cubic ZnMnZr2 (Fm-3m) | r²SCAN | volume: 18.8 Å³/atom
spinel MgRh2O4 (Fd-3m) | r²SCAN | volume: 11.1 Å³/atom [experiment: volume = 11.08 Å³/atom (diffraction)]
Na2Sr2HgPo2Te (R-3m) | r2SCAN+rVV10 | volume: 33.3 Å³/atom
monoclinic V3Ta2S8 (C2/m) | r²SCAN | volume: 18.2 Å³/atom
monoclinic Hf3La2N6 (C2/m) | r²SCAN | volume: 15.0 Å³/atom
TlLa4AlTiTa4O20 (P21) | r²SCAN | volume: 13.5 Å³/atom
orthorhombic AlMnBO4 (Pnma) | r2SCAN+U | volume: 9.3 Å³/atom
RbCu2VSeS3 (Ama2) | r²SCAN | volume: 23.8 Å³/atom
cubic Cu3La3Sb4 (I-43d) | r2SCAN+rVV10 | volume: 23.8 Å³/atom
SrYSi2Te6 (R3) | r2SCAN+rVV10 | volume: 33.9 Å³/atom
trigonal magnesium bismuthate (P321) | r²SCAN | volume: 12.8 Å³/atom
monoclinic Al2CdTe4 (Pc) | r2SCAN+rVV10 | volume: 32.4 Å³/atom
monoclinic WErO4Cl (C2/m) | r²SCAN | volume: 16.9 Å³/atom
cubic AcNaCs2H6 (Fm-3m) | r²SCAN | volume: 22.5 Å³/atom
orthorhombic HoLiGe2Te4 (Pbam) | r2SCAN+rVV10 | volume: 28.0 Å³/atom
Ta3PtGa2C (Fd-3m) | r²SCAN | volume: 14.4 Å³/atom
orthorhombic CdRa2O3 (Cmc21) | r2SCAN+rVV10 | volume: 20.7 Å³/atom
Zr3TlB5 (R-3m) | r²SCAN | volume: 12.6 Å³/atom
monoclinic W12GaY11O48 (Cm) | r2SCAN+U | volume: 12.6 Å³/atom
rhombohedral Ti4ZnSe8I (R3m) | r2SCAN+rVV10 | volume: 31.8 Å³/atom
hexagonal scandium oxysulfide (P63/mmc) | r²SCAN | volume: 13.5 Å³/atom [experiment: volume = 13.43 Å³/atom (diffraction)]
trigonal Bi4PbS7 (P-3m1) | r2SCAN+rVV10 | volume: 26.1 Å³/atom
triclinic LiSi6N4 (P1) | r²SCAN | volume: 12.9 Å³/atom
VZn (Cmme) | r²SCAN | volume: 13.5 Å³/atom
monoclinic Nd5NSe4 (C2/m) | r²SCAN | volume: 24.7 Å³/atom
monoclinic TaGa2SbO8 (Pc) | r²SCAN | volume: 10.8 Å³/atom
monoclinic Ti3Zr2N6 (C2/m) | GGA-PBEsol | volume: 11.0 Å³/atom
monoclinic CO2Te2F12 (C2/m) | r2SCAN+rVV10 | volume: 13.9 Å³/atom
orthorhombic CoMoTiSi2 (Imm2) | r²SCAN | volume: 13.2 Å³/atom
In8Ge6O21(BO3)(PO4) (P1) | r²SCAN | volume: 12.6 Å³/atom
CeZrAs2 (R-3m) | r²SCAN | volume: 23.6 Å³/atom
monoclinic FeK8Sb7S16 (C2) | r2SCAN+rVV10 | volume: 28.5 Å³/atom